Computed values

## MgZn2SeTe2 (P3m1)
PET-OMat-S (machine-learned potential) results
volume: 29.0 Å^3/atom

## NiLi6 (R-3m)
DFT (r2SCAN) results
volume: 16.0 Å^3/atom

## Ge2S3H2 (R-3), +1.5% biaxial strain in the (0001) plane
HSE06+D3 results
volume: 22.1 Å^3/atom

## TiMo2Si2C5 (P3m1)
PET-OMAD-S (machine-learned potential) results
volume: 11.7 Å^3/atom

## Sr5CaLi4 (P4/mmm)
DFT (r2SCAN) results
volume: 41.0 Å^3/atom

## BeCu2SiSe4 (Fmm2)
DFT (r2SCAN) results
volume: 19.7 Å^3/atom

## Sb4Te2S (R-3m)
PET-OMat-S+D3(BJ) (machine-learned potential) results
remark: doubtful: it relaxed to a cell whose proportions differ from the given one's by over 8%
volume: 29.2 Å^3/atom

## HgZn3Te4 (I-42m)
PET-OMAD-S+D3(BJ) (machine-learned potential) results
volume: 28.4 Å^3/atom

## ZnTl3AsSe4 (P1), -0.5% biaxial strain in the (001) plane
CHGNet 0.3.0 (machine-learned potential) results
remark: doubtful: it relaxed to a cell whose proportions differ from the given one's by over 8%
volume: 29.7 Å^3/atom

## wolframite-type ScTaO4
DFT (PBEsol) results
volume: 11.6 Å^3/atom

## Ru3Ni intermetallic (Pmm2)
DFT (r2SCAN) results
volume: 12.9 Å^3/atom

## sodium neptunium oxide (Na3NpO4) (Fmmm)
SevenNet-l3i5 (machine-learned potential) results
volume: 13.5 Å^3/atom
measured: volume = 13.41 Å³/atom (298 K, diffraction)